{"compound": "Ga2PAs (11-20)", "space_group": "P3m1, no. 156", "system": "film 5.9 angstroms in thickness", "measured": "bulk Ga2PAs (alloy, F-43m): band gap = 2.0 eV (300 K)", "method": "HSE06@PBE", "calculated band gap [eV]": 1.52}
{"compound": "SiGeCOS", "space_group": "Cc, no. 9", "method": "PW91", "remark": "doubtful: it includes the strain energy of another functional's geometry", "energy of mixing from Ge2COS and Si2COS in the Cc structure [meV/atom]": 12.28}
{"compound": "KMo2AgC2", "space_group": "P-6m2, no. 187", "system": "point defect v_C (q = 0), relative to the pure elements, supercell of 24 atoms", "method": "PBE", "formation energy [eV]": 0.86}
{"compound": "HfZrBr8", "space_group": "P2", "method": "PBE+D3(BJ)", "lattice constant a [Å]": 6.528, "lattice constant b [Å]": 7.811, "lattice constant c [Å]": 6.684}
{"compound": "NbWMoS6", "space_group": "Cm, no. 8", "system": "2D sheet, 1L", "method": "PBEsol", "calculated band gap [eV]": 0.00}
{"compound": "Mo2C", "space_group": "Pbcn, no. 60", "method": "WC", "density of states within about 0.4 eV of the Fermi level [states/eV per atom]": 0.557}
{"compound": "InGa5N6", "space_group": "P3m1", "system": "neutral N vacancy (site 2 of 6), 36-atom cell, from the pure elements", "method": "PBEsol", "remark": "doubtful: it includes the strain energy of another functional's geometry", "formation energy [eV]": 3.53}
{"compound": "Zr2N", "space_group": "P42/mnm", "system": "P substituting for N, 1 in 8", "method": "PBEsol", "lattice constant a [Å]": 5.434, "lattice constant c [Å]": 3.331, "mean distance from the doped site to its 6 nearest neighbours [Å]": 2.446, "change in volume per atom [%]": 4.164}